First-principles data

We ran rev-vdW-DF2 on VSeTe [P-3m1] and found that its formation energy is -0.48 eV per atom.
When hexagonal KBaGeO3F [P-6m2] is calculated with r2SCAN, the density is 3.527 g/cm³, the mean distance to the nearest neighbour is 2.093 Å and the lattice constant a is 5.942 Å.
When CoPd [R-3m] (at 6 GPa) is calculated with PBEsol, the orbital moment of the most magnetic element is 0.097 μB.
When tetragonal Ba2Cd2AsSbF2 [P4mm] is calculated with PBEsol (remark: without LO-TO splitting), the highest zone-center phonon is 238 cm⁻¹.
We ran PBEsol on monoclinic Y2CuAgSe4 [C2/m] (C2/m ordering, 0% unlike pairs) and found that its calculated band gap is 0.81 eV.
We ran r2SCAN on trigonal Ge6SiC [P3m1] (-3.6% biaxial (0001) strain at constant perpendicular cell length) and found that its density of states within about 0.2 eV of the Fermi level is 0.083 states/eV per atom, its energy relative to the unstrained cell is 37.41 meV/atom and its mean in-plane stress, positive in tension is -8.883 GPa.
When cubic VReFe4 [F-43m] is calculated with PBEsol, the formation energy is -0.07 eV per atom.
Measurements on unstrained CdCN2 (R-3m) find a volume of 13.10 Å³/atom (diffraction). We ran HSE06 on rhombohedral CdCN2 [R-3m] (-0.8% (0001) biaxial strain) and found that its volume is 13.3 Å³ per atom.
We ran GAM on TiSi3TaC5 [P3m1] and found that its formation energy is 0.24 eV per atom.
We ran PBEsol on BaGd2Se3 [P-3m1] (remark: not the ground state) and found that its elastic constant C13 is 48.56 GPa, its elastic constant C33 is 98.36 GPa, its elastic constant C44 is 56.55 GPa, its largest spin moment on one atom is 6.799 μB, its Poisson's ratio (Hill average) is 0.255 and its longitudinal speed of sound in a polycrystal is 3.954 km/s.
When monoclinic CoCu2Al4 [C2/m] is calculated with HSE06, the density of states within about 0.2 eV of the Fermi level is 0.316 states/eV per atom.
When tetragonal Fe6Co2MnNi [I4mm] (I4mm ordering, 57% unlike pairs) is calculated with PET-OMat-S (machine-learned potential), the volume is 11.4 Å³ per atom.
When Cs2NaCrF6 [Fm-3m] is calculated with PBEsol, the magnetic moment is 0.30 μB per atom.
Experimentally, NiBr2 (R-3m) has a bulk modulus of 26.8 GPa. We ran PET-OMat-S (machine-learned potential) on cubic NiBr2 [Pa-3] (remark: not the ground state) and found that its bulk modulus is 52 GPa.
We ran HSE06 on GdPd2In3 [P6/mmm] and found that its density of states within about 0.2 eV of the Fermi level is 0.359 states/eV per atom, its spin polarisation near the Fermi level is -3.10 % and its largest spin moment on one atom is 7.177 μB.
We ran HSE06 on tetragonal Ca2Ni4AgSb3 [P-4m2] (lattice parameters set to Ca2Pd4AgSb3 values) (remark: doubtful) and found that its density of states within about 0.2 eV of the Fermi level is 0.440 states/eV per atom.